DFT results

1. intermetallic TaFe2In (Fm-3m, #225): r2SCAN mean atomic volume 14.0 Å³ per atom
2. Rb2SeCl4IBr (I4mm), +1.2% biaxial strain in the (110) plane: SCAN+rVV10 mean atomic volume 30.7 Å³ per atom
3. TiFeCoSi (F-43m): PBEsol mean atomic volume 11.3 Å³ per atom
4. Sr4BaO5 (I4/mmm): r2SCAN mean atomic volume 18.1 Å³ per atom
5. zinc-blende cadmium(II) oxide, at 9 GPa: PET-OMat-S (machine-learned potential) mean atomic volume 15.8 Å³ per atom; vs measured: CdO (Fm-3m) at ambient pressure: volume 12.95 Å³/atom (diffraction)
6. Cd2Zn3SSe4 (Cm, #8): LDA mean atomic volume 23.3 Å³ per atom
7. HfSSe (P3m1, #156), -2.4% biaxial strain in the (0001) plane: rVV10 mean atomic volume 23.4 Å³ per atom
8. Si3As4 (Fd-3m): PET-OMat-S (machine-learned potential) mean atomic volume 20.5 Å³ per atom
9. magnesium cadmium sulfide MgCdS2 (I-42d, #122): PBEsol mean atomic volume 23.6 Å³ per atom
10. intermetallic HfRh (P2_1/m, #11): MS0 mean atomic volume 17.2 Å³ per atom; vs measured: HfRh (Pm-3m): volume 16.80 Å³/atom (diffraction)
11. Cd2Zn2S3Se (Pmm2, #25): r2SCAN mean atomic volume 23.1 Å³ per atom
12. intermetallic AlLa (Pm-3m, #221): AM05 mean atomic volume 26.8 Å³ per atom
13. scandium lutetium aluminum oxide Sc2LuAlO6 (R-3, #148): PBEsol mean atomic volume 11.4 Å³ per atom
14. intermetallic Zn3Al (C2/m, #12), +2% biaxial strain in the (010) plane: SevenNet-0 (machine-learned potential) mean atomic volume 15.6 Å³ per atom
15. RbLi5H4At2 (C222, #21): r2SCAN mean atomic volume 18.6 Å³ per atom
16. intermetallic YZrIr2Al (I-4m2, #119), +2.4% uniaxial strain along [001]: PET-OMat-S (machine-learned potential) mean atomic volume 20.2 Å³ per atom
17. InB4AsSb4 (R3m, #160): BEEF-vdW mean atomic volume 21.3 Å³ per atom
18. intermetallic Ta2Ti3Ir (R-3m, #166): PBEsol mean atomic volume 16.2 Å³ per atom
19. HfZnNi (I4mm): optPBE-vdW mean atomic volume 15.6 Å³ per atom
20. TaSnSSe3 (P3m1): HSE06+D3(BJ) mean atomic volume 21.8 Å³ per atom
21. magnesium scandium hafnium oxide MgSc2HfO6 (R3, #146): BLYP mean atomic volume 12.1 Å³ per atom
22. Ge3Ga3Sb3Se2S (P31m, #157): SevenNet-0+D3(BJ) (machine-learned potential) mean atomic volume 25.4 Å³ per atom
23. alpha-elemental tin (Fd-3m, #227), at 0.5 GPa: LDA mean atomic volume 33.3 Å³ per atom; vs measured: Sn (Fd-3m) at ambient pressure: volume 34.19 Å³/atom (diffraction)
24. intermetallic HfPdCu (I4mm, #107): PBEsol mean atomic volume 15.6 Å³ per atom